| compound | space group | system | theory | average volume per atom [Å³ per atom] | experimental value |
|---|---|---|---|---|---|
| PbGe3 | P-4m2 | -0.5% biaxial strain in the (110) plane | DFT-r2SCAN | 26.9 | - |
| Hg3Bi2S2Cl8 | C2/m | - | r2SCAN+D4 | 26.7 | volume = 26.40 Å³/atom (293 K, diffraction) |
| ZrCu8 | I4/mmm | - | DFT-r2SCAN | 12.8 | - |
| Ag2CdGeSSe3 | Cm | - | DFT-r2SCAN | 25.5 | - |
| IrNiCu5 | Cm | - | DFT-r2SCAN | 11.8 | - |
| LiYbGa | P-6m2 | - | DFT-r2SCAN | 21.1 | - |
| K2TeI2Br2 | P42/mnm | - | DFT-PBEsol | 39.2 | - |
| MgZnSSe | R3m | - | DFT-r2SCAN | 22.8 | - |
| HfTe | P4/nmm | - | optPBE-vdW | 25.8 | - |
| CuInSbO4 | Imma | - | r2SCAN+D4 | 13.4 | - |
| Cu2CdSe4 | I41/a | - | vdW-DF-cx | 21.0 | - |
| PbCd3SeTe3 | Pmm2 | -0.5% isotropic strain within the (001) plane | DFT-HSE06 | 36.4 | - |